MACE-MPA-0 (machine-learned potential) gives Sn2PbCaO6 [#123] a Hill-averaged shear modulus G_H of 80.95 GPa, a Young's modulus E in the Hill approximation of 205.6 GPa, a c11 of 274.9 GPa, a c12 of 86.95 GPa, a c13 of 84.75 GPa and a c33 of 275.5 GPa.

r²SCAN predicts that NbZr2CN2 [#8] (Cm-type order, 56% pairs of dissimilar atoms) has a formation energy from the elements of -1.10 eV/atom.

GGA-PBE gives Sc8AlInN10 [R-3m] (at 12 GPa) an a-axis length of 3.135 Å, a cell length c of 76.09 Å, a density of 4.934 g/cm^3, an average nearest-neighbour interatomic distance of 2.200 Å, a minimum distance from Sc to its nearest neighbors of 2.192 Å and a maximum distance from Sc to its first-shell neighbors of 2.222 Å.

GGA-PBE predicts that Ga12Mn2V3Tm2 [#166] has a formation energy from the elements of -0.20 eV/atom.

GGA-PBE gives SnZrSr2O6 [#12] (-0.75% equibiaxial strain in (001)) an a-axis length of 9.989 Å, a b-axis length of 5.787 Å, a cell length c of 5.857 Å, a density of 5.768 g/cm^3, an average nearest-neighbour interatomic distance of 2.173 Å and a minimum distance from Sn to its nearest neighbors of 2.079 Å.

PET-OMAD-S (machine-learned potential) gives Li4Sb3Br3 [#8] a lowest optical-branch frequency at the BZ center (negative for an imaginary mode) of -84.03 cm⁻¹.

RPBE gives Ni3Co3Mn2 [#115] a total magnetic moment per atom of 1.40 μ_B/atom.

PET-OMat-S (machine-learned potential) predicts that ordered Sn0.25Si0.5Ge0.25O2 [#5] (+1.2% strain applied along the [010] axis) (remark: without LO-TO splitting) has a top zone-centre optical mode of 1060 cm⁻¹.

GGA-PBEsol gives Sn2Ag3Ni3 [#99] (external pressure of 6 GPa) a ΔV/V_0 of -4.011 %.

PET-MAD-S 1.6 (machine-learned potential) gives SnSi2 [#8] a volume per atom of 24.7 A^3/atom.

MACE-MPA-0 (machine-learned potential) gives barium peroxide [#141] a formation energy from the elements of -1.24 eV/atom. Measurements on BaO2 (I4/mmm) find a formation enthalpy of -634.2 kJ/mol (298 K, Kubaschewski thermochemical tables).

WC gives simple cubic antimony (external pressure of 1.5 GPa) a volume per atom of 28.3 A^3/atom. Experimentally, Sb (Pm-3m) at ambient pressure has a volume of 31.55 Å³/atom (diffraction).

TPSS predicts that HfNbAlC [P-3m1] has a computed band gap of 0.00 eV.

GGA-PBEsol gives SnCdSeTe [#156] (in the unit cell of CdZnSeTe) an average nearest-neighbour interatomic distance of 2.548 Å and a ⟨d_NN⟩ (Sn site, 4-fold coordination) of 2.660 Å.

SevenNet-l3i5 (machine-learned potential) predicts that ordered SrZrS0.5Se2.5 [#38] has a volume per atom of 27.7 A^3/atom.

PET-OMat-S (machine-learned potential) predicts that copper antimony diselenide [#156] has a volume per atom of 26.6 A^3/atom.

PET-MAD-S 1.6 (machine-learned potential) gives V3GeTe5Se [#42] a lowest optical-branch frequency at the BZ center (negative for an imaginary mode) of 67.94 cm⁻¹.

revPBE+D3(BJ) gives zinc-blende boron phosphide [#216] (-1.2% equibiaxial strain in (110)) a computed lowest direct bandgap of 3.335 eV. Measurements on BP (F-43m) find a smallest direct gap of 4.25 eV (film, photo- and electroreflectance).

GGA-PBE predicts that Sn6Re6Sc [#191] has a density of 12.64 g/cm^3, an average nearest-neighbour interatomic distance of 2.834 Å, an a-axis length of 5.517 Å, a cell length c of 9.341 Å and a ⟨d_NN⟩ (Re site, 10-fold coordination) of 2.813 Å.

LDA gives Ga3PSb2 [#20] a ΔE vs. I-4m2 order of -25.55 meV/atom.

MACE-MPA-0 (machine-learned potential) predicts that NiCoNb2Si2 [#166] has a formation energy from the elements of -0.14 eV/atom.

GGA-PBEsol predicts that Al2CaC2 [#10] has a computed band gap of 0.00 eV.

GGA-PBEsol gives Ni4ScNaSi2 [#187] a volume per atom of 15.0 A^3/atom.

LDA predicts that AlFeBi2O6 [#146] has a largest single-site spin moment (m_max) of 4.087 μB.

r²SCAN gives Nb2LaCsO7 [#123] (-1% strain applied along the [100] axis) a hole effective mass m_h* harmonically averaged over directions of 1.517 m_e.

rev-vdW-DF2 gives ZrTaTe4 [P-3m1] (+0.75% uniaxial strain along [11-20]) a volume per atom of 28.2 A^3/atom.

GGA-PBEsol gives TiTaO4 [P-4m2] (at 12 GPa) a total magnetic moment per atom of 0.15 μ_B/atom.

r²SCAN gives TiWO4 [#30] (-2.4% strain applied along the [100] axis) a DOS within ~0.4 eV of E_F of 0.611 states/eV per atom.

rev-vdW-DF2 gives SnCdTe2 [#99] a density of 6.307 g/cm^3, an average nearest-neighbour interatomic distance of 2.968 Å, an a-axis length of 5.611 Å and a ⟨d_NN⟩ (Te site, 4-fold coordination) of 3.035 Å.

GGA-PBE gives In6Se7 [#11] (under uniaxial strain of +2% in the [100] direction, other dimensions fixed) a computed lowest direct bandgap of 0.198 eV. In experiments on unstrained In6Se7 (P21/m), the smallest direct gap is 0.81 eV (20 K, microthermoreflectance).

PET-OMat-S (machine-learned potential) gives GaMg4Ni5 [#83] a formation energy from the elements of -0.22 eV/atom.

HSE06@PBE gives an isolated sheet of lead(II) bromide a VBM depth below vacuum of 7.49 eV.